When rhombohedral Sn3PtS7Te [R3m] is calculated with DD-r2SCANH, the calculated largest E_g near the Fermi energy is 1.178 eV and the calculated energy gap between occupied and unoccupied states is 1.178 eV.
We ran GGA-PBEsol on a neutral N vacancy defect (VN) (site 4 of 6) in triclinic BaWN3 [P1] (30-atom host supercell) and found that its calculated largest E_g near the Fermi energy is 0.636 eV and its calculated energy gap between occupied and unoccupied states is 0.000 eV.
When InGaZnO4 (R-3m) is measured, the band gap is 3.5 eV (single crystal). When rhombohedral indium gallium zinc oxide [R3m] is calculated with PBE0, the calculated largest E_g near the Fermi energy is 3.732 eV and the calculated energy gap between occupied and unoccupied states is 3.732 eV.
When TaO2 (P42/mnm) is measured, the band gap is 0.3 eV (film, spectroscopic ellipsometry). When vanadium on the Ta site in tetragonal tantalum(IV) oxide [I4_1/a] (sublattice concentration 1/8) is calculated with r2SCANh (remark: doubtful: the moment doesn't fit the electron count, so bands are partly filled on this k-mesh), the calculated largest E_g near the Fermi energy is 2.312 eV, the calculated energy gap between occupied and unoccupied states is 0.000 eV, the total magnetic moment per cell is 3.25 Bohr magnetons and the largest single-site spin moment (m_max) is 2.247 Bohr magnetons.
We ran HSEsol on In5Ga2As7 [I-4m2] and found that its calculated largest E_g near the Fermi energy is 0.385 eV and its calculated energy gap between occupied and unoccupied states is 0.385 eV.
When S on the O site (SO) in tetragonal Cs2Rb2OBr2 [I4/mmm] (sublattice concentration 1/5) is calculated with HSE, the calculated largest E_g near the Fermi energy is 2.074 eV and the calculated energy gap between occupied and unoccupied states is 2.074 eV.
When Bi on the Se site (BiSe) (next to 1 Se) in monoclinic AsSe2 [C2/m] (sublattice concentration 1/24) is calculated with r2SCAN+D3(BJ), the calculated largest E_g near the Fermi energy is 0.443 eV and the calculated energy gap between occupied and unoccupied states is 0.000 eV.
We ran HSE on Si on the Sb site (SiSb) (site 3 of 4) in monoclinic In3Al2AsSb4 [C2] (sublattice concentration 1/12) and found that its calculated largest E_g near the Fermi energy is 0.774 eV and its calculated energy gap between occupied and unoccupied states is 0.000 eV.